First-principles data

ordered Mg0.2Hg0.2Zn0.6S (#160)
functional: PET-MAD-S 1.6 (machine-learned potential)
volume: 21.4 Å³/atom

ordered In0.75Ga0.25P0.75As0.25 (#6), P = 6 GPa
functional: HSE06
volume: 23.2 Å³/atom

CoO7P2Zn (#1)
functional: SevenNet-l3i5 (machine-learned potential)
volume: 11.7 Å³/atom
observed: CoO7P2Zn (P21/c): volume 10.92 Å³/atom (294 K, diffraction)

ordered Cd0.8Hg0.2Se (#119)
functional: Stillinger-Weber (force field)
volume: 27.8 Å³/atom

Br4Rb2Se (#139), biaxially strained by -1% in the (110) plane
functional: SG4
volume: 38.2 Å³/atom

Hf2SiS6 (P-31m)
functional: r²SCAN+D3(BJ)
volume: 21.3 Å³/atom

GaI4NaRb2 (#10), P = 1 GPa
functional: mBEEF
volume: 40.8 Å³/atom

InNa3P2 (#72)
functional: r²SCAN+D4+SOC
volume: 24.2 Å³/atom
observed: InNa3P2 (P21/c): volume 22.15 Å³/atom (diffraction)

AgB2CuS2Se2 (#5)
functional: r²SCAN+D4
volume: 16.3 Å³/atom

AsCa2MgSb (#36)
functional: r²SCAN
volume: 27.2 Å³/atom

CTi2 (#60)
functional: GFN1-xTB (tight binding)
volume: 12.8 Å³/atom

Ga3Os (#136), biaxially strained by -2.4% in the (001) plane
functional: PBEsol
volume: 17.3 Å³/atom

BaCa3Sr2 (#123)
functional: PBEsol+D3(BJ)
volume: 44.1 Å³/atom

double perovskite GeLa2MgO6
functional: PBEsol
volume: 11.6 Å³/atom

Cl6HgNa2Pb (#146), uniaxially strained by +1.5% along [1-100]
functional: LDA
volume: 24.5 Å³/atom

ZrCo2Al (I4/mmm)
functional: HISS
remark: doubtful
volume: 15.2 Å³/atom

Al4NbY (#216)
functional: HSE06
volume: 17.8 Å³/atom

Ba5O15V4 (#164)
functional: PBEsol
volume: 12.8 Å³/atom

AuLa2LiO2Te2 (#115)
functional: r²SCAN+D3(BJ)
volume: 21.3 Å³/atom

AlCdGaSSeTe2 (#1)
functional: PET-MAD-S 1.6+D3(BJ) (machine-learned potential)
volume: 28.0 Å³/atom

AsGe5Nb3 (#5)
functional: HISS
volume: 15.8 Å³/atom

rhombohedral BaBiO3
functional: LDA
volume: 16.1 Å³/atom
observed: volume 16.58 Å³/atom (diffraction)

H4La2S (#166)
functional: PBEsol
volume: 14.1 Å³/atom

Al4AsN2P (#82)
functional: LDA
volume: 14.6 Å³/atom

rock-salt OZn
functional: LDA
volume: 9.3 Å³/atom
observed: OZn (P63mc): volume 11.90 Å³/atom (293 K, diffraction)

Ag3BiSe4 (P-43m)
functional: TPSS
volume: 28.9 Å³/atom

ordered Al0.6Ga0.4Sb0.4As0.6 (#8), biaxially strained by +0.5% in the (001) plane
functional: HISS
volume: 25.0 Å³/atom

D03 Mn3Ga (Fm-3m)
functional: LDA
remark: not the ground state; doubtful
volume: 11.0 Å³/atom

Ga5InP6 (#146)
functional: MS-PBEl
volume: 21.5 Å³/atom

TaIrCu (Imm2)
functional: PBEsol
volume: 14.3 Å³/atom

ordered In0.25Ga0.25Al0.5N (#12), P = 12 GPa
functional: PBEsol
volume: 9.2 Å³/atom

ordered CsLiS0.5Se0.5 (#99)
functional: WC
volume: 26.7 Å³/atom